DFT results

Pt2NiPdSe8 (space group P-1)
functional: r2SCAN+rVV10
D_calc: 8.260 g/cm^3
average nearest-neighbor distance ⟨dNN⟩: 2.451 angstrom
a: 6.234 angstrom
lattice constant b: 6.260 angstrom
c-axis length: 7.420 angstrom
mean distance between the selenium site and the 3 closest atoms: 2.488 angstrom

In2AlSb3 (space group I4/mmm)
functional: r2SCAN meta-GGA
D_calc: 6.454 g/cm^3
average nearest-neighbor distance ⟨dNN⟩: 2.921 angstrom
a: 4.224 angstrom
c-axis length: 17.93 angstrom
mean distance between the antimony site and the 6 closest atoms: 2.990 angstrom

Al6GaP4As3 (space group R3m)
functional: r2SCAN meta-GGA
D_calc: 3.208 g/cm^3
average nearest-neighbor distance ⟨dNN⟩: 2.390 angstrom
a: 3.930 angstrom
c-axis length: 67.36 angstrom
mean distance between the aluminum site and the 4 closest atoms: 2.403 angstrom

ZrRhAu (space group I4mm)
functional: r2SCAN meta-GGA
D_calc: 12.29 g/cm^3
average nearest-neighbor distance ⟨dNN⟩: 2.793 angstrom
a: 3.446 angstrom
c-axis length: 8.897 angstrom
mean distance between the zirconium site and the 14 closest atoms: 3.031 angstrom

Ga3Ge2 (space group R-3m)
functional: DFT (PBEsol)
D_calc: 6.214 g/cm^3
average nearest-neighbor distance ⟨dNN⟩: 2.647 angstrom
a: 3.698 angstrom
c-axis length: 24.00 angstrom
mean distance between the germanium site and the 6 closest atoms: 2.634 angstrom

Ta11Cr (space group Cmmm)
functional: r2SCAN meta-GGA
D_calc: 16.08 g/cm^3
average nearest-neighbor distance ⟨dNN⟩: 2.788 angstrom
a: 4.627 angstrom
lattice constant b: 13.89 angstrom
c-axis length: 6.563 angstrom
mean first-shell distance ⟨R⟩ for the Ta site: 2.970 angstrom

wurtzite mercury sulfide
functional: r2SCAN meta-GGA
D_calc: 7.375 g/cm^3
average nearest-neighbor distance ⟨dNN⟩: 2.569 angstrom
a: 4.201 angstrom
c-axis length: 6.854 angstrom
closest interatomic contact involving mercury: 2.569 angstrom
experiment: HgS (red, P3121): density 8.09 g/cm³ (298 K)

TaMn2S6 (space group C2/m), spins alternating (010) planes
functional: r2SCAN+D3(BJ)
D_calc: 4.700 g/cm^3
average nearest-neighbor distance ⟨dNN⟩: 2.352 angstrom

MgZn3S2Se2 (space group R3m)
functional: DFT (PBEsol)
D_calc: 4.243 g/cm^3
average nearest-neighbor distance ⟨dNN⟩: 2.376 angstrom
a: 3.938 angstrom
c-axis length: 38.68 angstrom
mean distance between the zinc site and the 4 closest atoms: 2.399 angstrom

TaPt6Pb (space group P4/mmm)
functional: r2SCAN meta-GGA
D_calc: 19.61 g/cm^3
average nearest-neighbor distance ⟨dNN⟩: 2.773 angstrom
a: 4.020 angstrom
c-axis length: 8.166 angstrom
mean distance between the lead site and the 12 closest atoms: 2.937 angstrom

PbGeSi4N8 (space group Pm)
functional: r2SCAN meta-GGA
D_calc: 5.095 g/cm^3
average nearest-neighbor distance ⟨dNN⟩: 1.769 angstrom
a: 7.794 angstrom
lattice constant b: 3.025 angstrom
c-axis length: 7.979 angstrom
conventional-cell β: 119.1 degrees

CsYCdCl6 (space group P312)
functional: HSE06 hybrid DFT
D_calc: 2.822 g/cm^3
average nearest-neighbor distance ⟨dNN⟩: 2.744 angstrom
a: 6.944 angstrom
c-axis length: 7.708 angstrom
mean distance between the yttrium site and the 6 closest atoms: 2.646 angstrom

SrMgS2 (space group Pmmn)
functional: r2SCAN meta-GGA
D_calc: 3.134 g/cm^3
average nearest-neighbor distance ⟨dNN⟩: 2.589 angstrom
a: 4.019 angstrom
lattice constant b: 4.956 angstrom
c-axis length: 9.364 angstrom
mean distance between the strontium site and the 7 closest atoms: 3.143 angstrom

Mg6SnO8 (space group Fm-3m), +1.5% biaxial strain in the (001) plane
functional: HSE06 hybrid DFT
D_calc: 4.126 g/cm^3
average nearest-neighbor distance ⟨dNN⟩: 2.077 angstrom
minimum first-shell distance around Mg: 2.108 angstrom
d_max from Mg to its first coordination shell: 2.167 angstrom
relative change in the (001) interplanar spacing: -1.130 %

ZrTeFI (space group P1)
functional: HSE06+D3
D_calc: 5.953 g/cm^3
average nearest-neighbor distance ⟨dNN⟩: 2.608 angstrom
a: 7.866 angstrom
lattice constant b: 7.888 angstrom
c-axis length: 8.822 angstrom

Li2MgSnS4 (space group Pc)
functional: r2SCAN meta-GGA
D_calc: 2.660 g/cm^3
average nearest-neighbor distance ⟨dNN⟩: 2.412 angstrom
a: 6.443 angstrom
lattice constant b: 6.872 angstrom
c-axis length: 10.29 angstrom
conventional-cell β: 128.6 degrees

Li (space group I4/mmm)
functional: DFT (PBEsol)
D_calc: 0.570 g/cm^3
average nearest-neighbor distance ⟨dNN⟩: 2.996 angstrom
a: 2.996 angstrom
c-axis length: 4.502 angstrom
mean distance between the lithium site and the 12 closest atoms: 3.059 angstrom
experiment: Li (Im-3m): density 0.53 g/cm³

LiZn4As3 (space group R-3m)
functional: DFT (PBEsol)
D_calc: 5.528 g/cm^3
average nearest-neighbor distance ⟨dNN⟩: 2.514 angstrom
a: 4.094 angstrom
c-axis length: 30.62 angstrom
mean distance between the lithium site and the 6 closest atoms: 2.843 angstrom

LuZrSbO6 (space group P312)
functional: DFT (PBEsol)
D_calc: 6.911 g/cm^3
average nearest-neighbor distance ⟨dNN⟩: 2.042 angstrom
a: 5.337 angstrom
c-axis length: 4.714 angstrom
mean distance between the lutetium site and the 6 closest atoms: 2.258 angstrom

In2AlN3 (space group I4/mmm)
functional: r2SCAN meta-GGA
D_calc: 7.277 g/cm^3
average nearest-neighbor distance ⟨dNN⟩: 2.133 angstrom
a: 3.187 angstrom
c-axis length: 13.42 angstrom
mean distance between the nitrogen site and the 6 closest atoms: 2.249 angstrom

LiVTe2 (space group P-6m2)
functional: r2SCAN meta-GGA
D_calc: 5.886 g/cm^3
average nearest-neighbor distance ⟨dNN⟩: 2.737 angstrom
a: 3.702 angstrom
c-axis length: 29.76 angstrom

W3CrO12 (space group I4mm)
functional: r2SCAN meta-GGA
D_calc: 6.019 g/cm^3
average nearest-neighbor distance ⟨dNN⟩: 1.779 angstrom
a: 7.389 angstrom
c-axis length: 8.038 angstrom
mean distance between the chromium site and the 5 closest atoms: 1.781 angstrom

AgHf2N3 (space group P-3m1)
functional: DFT (PBEsol)
D_calc: 11.18 g/cm^3
average nearest-neighbor distance ⟨dNN⟩: 2.216 angstrom
a: 3.261 angstrom
c-axis length: 8.180 angstrom
mean distance between the silver site and the 6 closest atoms: 2.584 angstrom

CdMn3Se2Te2 (space group R3m)
functional: HSE06 hybrid DFT
remark: not the ground state
D_calc: 4.747 g/cm^3
average nearest-neighbor distance ⟨dNN⟩: 2.647 angstrom
a: 4.404 angstrom
c-axis length: 43.12 angstrom
mean distance between the manganese site and the 4 closest atoms: 2.691 angstrom

C2H14F4O5SeZr (space group P-1)
functional: rVV10
D_calc: 2.330 g/cm^3
average nearest-neighbor distance ⟨dNN⟩: 1.218 angstrom
a: 7.256 angstrom
lattice constant b: 8.354 angstrom
c-axis length: 9.314 angstrom
mean first-shell distance ⟨R⟩ for the Se site: 1.757 angstrom

Zn5HgS4Se2 (space group P3m1)
functional: HSE06 hybrid DFT
D_calc: 5.121 g/cm^3
average nearest-neighbor distance ⟨dNN⟩: 2.382 angstrom
a: 3.952 angstrom
c-axis length: 19.51 angstrom
mean distance between the zinc site and the 4 closest atoms: 2.404 angstrom

FeCoB2 (space group P1)
functional: DFT (PBEsol)
D_calc: 7.442 g/cm^3
average nearest-neighbor distance ⟨dNN⟩: 1.963 angstrom
a: 4.934 angstrom
lattice constant b: 4.938 angstrom
c-axis length: 5.485 angstrom

YTiVIr2 (space group I-4m2)
functional: r2SCAN meta-GGA
D_calc: 10.26 g/cm^3
average nearest-neighbor distance ⟨dNN⟩: 2.637 angstrom
a: 4.226 angstrom
c-axis length: 10.37 angstrom
mean distance between the vanadium site and the 4 closest atoms: 2.483 angstrom

PbMg4S3Se2 (space group I4mm)
functional: r2SCAN meta-GGA
D_calc: 4.261 g/cm^3
average nearest-neighbor distance ⟨dNN⟩: 2.588 angstrom
a: 3.710 angstrom
c-axis length: 31.62 angstrom
mean distance between the magnesium site and the 6 closest atoms: 2.685 angstrom

Ba3PSb (space group Pmmn)
functional: HSE06 hybrid DFT
D_calc: 4.689 g/cm^3
average nearest-neighbor distance ⟨dNN⟩: 3.282 angstrom
a: 4.941 angstrom
lattice constant b: 7.896 angstrom
c-axis length: 10.25 angstrom
mean distance between the barium site and the 3 closest atoms: 3.297 angstrom

1:2 ordered perovskite barium cobalt tantalate
functional: r2SCAN meta-GGA
D_calc: 7.928 g/cm^3
average nearest-neighbor distance ⟨dNN⟩: 2.165 angstrom
a: 5.769 angstrom
c-axis length: 7.098 angstrom
mean distance between the tantalum site and the 6 closest atoms: 2.009 angstrom
experiment: a = 5.775, c = 7.091 Å (hexagonal (trigonal) triple perovskite, 300 K, powder XRD)

TiW2S8 (space group P-3m1)
functional: r2SCAN+D3(BJ)
D_calc: 4.233 g/cm^3
average nearest-neighbor distance ⟨dNN⟩: 2.194 angstrom
a: 7.062 angstrom
c-axis length: 6.104 angstrom
mean distance between the titanium site and the 6 closest atoms: 2.403 angstrom